DFT results

| Compound | Symmetry | Method | Result | measured |
|---|---|---|---|---|
| L12 PdCu3 | No. 221 | r²SCAN+D4 | volume 12.2 Å³ per atom | volume 12.56 Å³/atom (diffraction) |
| alpha-CsCl | Pm-3m | DFT-PBE | TO phonon frequency at Γ 74.0 cm^-1 | zone-centre TO phonon 101 cm⁻¹ (CsCl type) |